DFT results

Compound; Space group; Case; Method; Remark; Computed energy gap [eV]; expt.
ZrHfSe₄; Pmmn; -; HSE06@PBE; doubtful: the step to a band edge, which was taken from another method's bands, may not hold here; 1.0; -
CaLaFeTiO6; F-43m; -; r2SCAN meta-GGA; -; 0.8; -
HfSnO₄; P4̄m2; -; GW (G0W0@PBE); -; 2.9; -
Y3Si6N11; P4bm; -; HSE06@PBE; -; 4.5; -
Zn2Sc2S5; P-3m1; -; PBE+D3(BJ); -; 1.2; -
HfTeSe; P3m1; on the lattice of PdTeSe; DFT-LDA; -; 0.0; -
NaSi₂N₃; Cmc2₁; -1.6% [010] uniaxial strain; DFT (PBE); -; 4.4; -
dicopper oxide; Pn3̄m; +2.4% (001) biaxial strain; GW (G0W0@PBE); -; 0.9; unstrained Cu2O (Pn-3m): band gap = 2.17 eV
KAs₄O₆I; P6/mmm; -; DFT (PBE); -; 2.3; -
Hf3ZrC2N2; I4/mmm; -2.25% biaxial strain in the (001) plane, other dimensions held; r2SCAN meta-GGA; -; 0.0; -
HfZr₃TiN₅; Cm; -1.2% [001] uniaxial strain; DFT (PBEsol); -; 0.0; -
HgGeBr₅Cl; -; freestanding sheet; HSE06@PBE; -; 2.5; -
TiNbO₄; I4̄m2; -; HSEsol; -; 0.0; -
Hf₃TiO₈; P4̄m2; P = 12 GPa; HSE03; -; 3.7; -
RbNbO3; P4mm; on the lattice of KNbO3; r2SCAN meta-GGA; -; 2.0; -
CsCl-type RuSi; Pm-3m; +2.4% shear strain between [001] and [110]; r2SCAN meta-GGA; -; 0.0; unstrained RuSi (P213): band gap = 0.31 eV (activated resistivity)
TiPb₂S₆; P3̄m1; -; DFT-LDA; -; 0.0; -
ZrTeO5; Amm2; -; HSE06@PBE; -; 1.5; -
CdO; Pmn21; on the lattice of SnO; DFT-LDA; -; 0.0; unstrained CdO (Fm-3m): optical gap = 2.3 eV
La₄B₂N₅; C2/m; -0.8% [100] uniaxial strain; DFT (PBEsol); -; 0.0; -
Mg₂GeSiN₄; Pc; +3.6% [100] uniaxial strain; HSE06@PBE; -; 4.7; -
MnFeNi₆; P4/mmm; +2.4% (110) biaxial strain; DFT (PBEsol); -; 0.0; -
CdZn₂PAs; P4mm; at the lattice parameters of PbZn₂PAs; DFT-LDA; -; 0.0; -
ZrGeSi₂O₈; P2/m; +1% (100) biaxial strain; DFT (PBE); -; 1.5; -